DFT results

r²SCAN gives Sc6WO12 (R-3) an enthalpy of formation of -3.56 eV atom⁻¹. When it is measured, the formation enthalpy is -6577.2 kJ/mol.
r²SCAN gives sulvanite-type copper vanadium telluride an enthalpy of formation of -0.30 eV atom⁻¹.
r2SCAN+U predicts that Cu3VO6 (Cmc21) has an enthalpy of formation of -1.23 eV atom⁻¹.
r2SCAN+U predicts that PaVO$_{5}$ (protactinium vanadium oxide) (Pbcm, #57) has an enthalpy of formation of -3.15 eV atom⁻¹.
r²SCAN gives ThCu$_{3}$ intermetallic (P6$_{3}$/mmc, #194) an enthalpy of formation of -0.09 eV atom⁻¹.
r²SCAN gives HgBeGe$_{2}$P$_{4}$ (I$\bar{4}$, #82) an enthalpy of formation of -0.14 eV atom⁻¹.
HSE gives Hg$_{2}$CuBSe$_{4}$ (I$\bar{4}$, #82) an enthalpy of formation of -0.26 eV atom⁻¹.
r2SCAN+rVV10 predicts that lithium magnesium phosphate (LiMgPO$_{4}$) (Pnma, #62) has an enthalpy of formation of -2.81 eV atom⁻¹.
r²SCAN predicts that CaZrAs$_{2}$O$_{8}$ (I$\bar{4}$m2, #119) has an enthalpy of formation of -2.38 eV atom⁻¹.
r2SCAN+rVV10 gives Co$_{8}$Pt$_{3}$ intermetallic (C2/m, #12) an enthalpy of formation of -0.06 eV atom⁻¹.
r²SCAN gives wurtzite-derived Zn2SbN3 (Cmc21) an enthalpy of formation of 0.02 eV atom⁻¹.
r²SCAN predicts that SnLuSbO$_{6}$ (P312, #149) has an enthalpy of formation of -2.33 eV atom⁻¹.
r²SCAN predicts that neodymium hexaboride (NdB$_{6}$) (Pm$\bar{3}$m, #221) has an enthalpy of formation of -0.55 eV atom⁻¹. Experimentally, it has a formation enthalpy of -327 kJ/mol (at 298 K).
r2SCAN+rVV10 gives Ag$_{2}$BaGeS$_{4}$ (I222, #23) an enthalpy of formation of -0.94 eV atom⁻¹.
r2SCAN+rVV10 gives silicon monoselenide (SiSe) (Pmna, #53) an enthalpy of formation of -0.31 eV atom⁻¹.
r²SCAN gives Na6InSn2 (Cmcm) an enthalpy of formation of -0.22 eV atom⁻¹.
r2SCAN+U gives double perovskite UZnBa$_{2}$O$_{6}$ an enthalpy of formation of -3.02 eV atom⁻¹.
r²SCAN gives rock-salt HfC (Fm-3m) an enthalpy of formation of -1.10 eV atom⁻¹. When it is measured, the formation enthalpy is -227 kJ/mol (298 K, combustion calorimetry).
r²SCAN gives NaSn$_{3}$ intermetallic (Pm$\bar{3}$m, #221) an enthalpy of formation of -0.04 eV atom⁻¹.
r²SCAN gives Mn$_{3}$Co$_{3}$Ga$_{2}$ intermetallic (Pmmm, #47) an enthalpy of formation of -0.21 eV atom⁻¹.
HSE gives LaYV$_{2}$O$_{8}$ (lanthanum yttrium vanadium oxide) (I$\bar{4}$m2, #119) an enthalpy of formation of -3.14 eV atom⁻¹.
r²SCAN predicts that BiSbO5 (P212121) has an enthalpy of formation of -1.02 eV atom⁻¹.
r²SCAN predicts that Cu$_{3}$Ca$_{2}$SbO$_{6}$ (R$\bar{3}$c, #167) has an enthalpy of formation of -1.82 eV atom⁻¹.
r²SCAN predicts that LiNbO3-type magnesium metastannate has an enthalpy of formation of -2.31 eV atom⁻¹.